{"formula": "Ti3Pt3GeSi2", "sg": "#189", "xc": "r2SCAN meta-GGA", "mean atomic volume [Å³/atom]": 15.2}
{"formula": "In4NP3", "sg": "#160", "case": "-3% uniaxial strain along [1-100]", "xc": "DFT (PBE)", "mean atomic volume [Å³/atom]": 23.5}
{"formula": "Li2CdSiS4", "sg": "#82", "case": "-1% uniaxial strain along [001]", "xc": "r2SCAN meta-GGA", "elastic strain energy [meV/atom]": 0.184, "axial stress under uniaxial loading (tensile positive) [GPa]": -0.264}
{"formula": "W2Ni2CS", "sg": "Pmn21", "xc": "DFT (PBE)", "ΔH_f [eV per atom]": 0.21}
{"formula": "SrPbZr2O6", "sg": "#121", "xc": "DFT (PBE)", "m_h* (harmonic average over directions) [mₑ]": 1.918}
{"formula": "Sr3CdF8", "sg": "#221", "xc": "DFT (PBE)", "mass density [g/cc]": 4.553, "average nearest-neighbor distance [angstrom]": 2.459, "cell length a [angstrom]": 5.772, "average distance from the Sr site to its 8 nearest neighbors [angstrom]": 2.520}
{"formula": "W3Ta5", "sg": "#10", "case": "+4.5% shear strain between [001] and [010]", "xc": "RPBE", "D(E) averaged from about 0.2 eV below to about 0.2 eV above E_F [states/eV per atom]": 0.773}
{"formula": "ordered SnSe0.5Te0.5", "sg": "#166", "xc": "DFT-LDA", "c44 [GPa]": 53.23, "ν_H": 0.251, "longitudinal sound speed in the polycrystalline material [km s⁻¹]": 3.908, "aggregate shear-wave velocity V_S [km s⁻¹]": 2.255, "elastic-constant Debye temperature T_D [K]": 244.2}
{"formula": "InVO4", "sg": "#65", "xc": "GW (G0W0 from PBE)", "calculated lowest direct band-gap energy E_dir [eV]": 1.629}
{"formula": "ordered Mg0.2Hg0.4Zn0.4O", "sg": "#12", "xc": "DFT (PBE)", "ΔH_f [eV per atom]": -1.02}
{"formula": "Al5N4As", "sg": "#82", "xc": "DFT (PBE)", "calculated VBM–CBM gap [eV]": 1.86}
{"formula": "TmAu", "sg": "#221", "xc": "r2SCAN meta-GGA", "largest atomic spin magnetic moment [μB]": 1.490}
{"formula": "ordered In0.5Ga0.5P0.5As0.5", "sg": "#25", "case": "+2.4% uniaxial strain along [010]", "xc": "SevenNet-l3i5+D3(BJ) (machine-learned potential)", "remark": "without LO-TO splitting", "maximum zone-center phonon frequency (no LO-TO splitting) [cm⁻¹]": 334}
{"formula": "otavite (CdCO3)", "sg": "#167", "case": "+1.5% biaxial strain in the (10-10) plane", "xc": "DFT (PBEsol)", "m_h* (harmonic average over directions) [mₑ]": 1.587}
{"formula": "Lu2Se3", "sg": "#167", "xc": "DFT (PBEsol)", "mean atomic volume [Å³/atom]": 26.4}
{"formula": "Sr2TiNbS6", "sg": "#123", "xc": "DFT (PBE)", "ΔH_f [eV per atom]": -1.44}
{"formula": "AgNiAsCl", "sg": "#160", "xc": "SevenNet-0 (machine-learned potential)", "remark": "doubtful: it relaxed to a cell whose proportions differ from the given one's by over 8%", "lowest zone-center optical phonon frequency (negative if imaginary) [cm⁻¹]": 16.49}
{"formula": "MnPtTe2", "sg": "#164", "xc": "DFT (PBE)", "ΔH_f [eV per atom]": -0.15}
{"formula": "zinc-blende BeSe", "xc": "DFT (PBEsol)", "compression modulus [GPa]": 79, "experiment": "bulk modulus = 92.2 GPa (zinc blende (B3), powder, 300 K)"}
{"formula": "In6PAs2Sb3", "sg": "#8", "case": "+1% biaxial strain in the (100) plane, other dimensions held", "xc": "r2SCAN meta-GGA", "average nearest-neighbor distance [angstrom]": 2.789, "minimum first-shell distance around In [angstrom]": 2.654, "distance from indium to the furthest atom in its first coordination sphere [angstrom]": 3.270}
{"formula": "PdPtSe2", "sg": "#12", "case": "on the lattice of PdPtTe2", "xc": "DFT-LDA", "D(E) averaged from about 0.2 eV below to about 0.2 eV above E_F [states/eV per atom]": 0.612}
{"formula": "NbSnTe4", "sg": "#10", "xc": "PBE+D3(BJ)", "mean atomic volume [Å³/atom]": 28.9}
{"formula": "Ni3Cu3Sn2", "sg": "#38", "xc": "LAK", "D(E) averaged from about 0.2 eV below to about 0.2 eV above E_F [states/eV per atom]": 0.537}
{"formula": "AgCdN", "sg": "#194", "xc": "PBE+D3(BJ)", "remark": "doubtful", "D(E) averaged from about 0.2 eV below to about 0.2 eV above E_F [states/eV per atom]": 0.185}